| crystal | symmetry | theory | V/N [Å³/atom] | lab value |
|---|---|---|---|---|
| YFeCo3B (yttrium iron cobalt boride) | P6/mmm | DFT (r2SCAN) | 12.6 | - |
| Mo | - | DFT (r2SCAN) | 15.6 | volume = 15.59 Å³/atom (diffraction) |
| TiNb3Al2C2 | P3m1 | DFT (r2SCAN) | 14.4 | - |
| Ba3GaGe3 | Imm2 | DFT (r2SCAN) | 30.8 | - |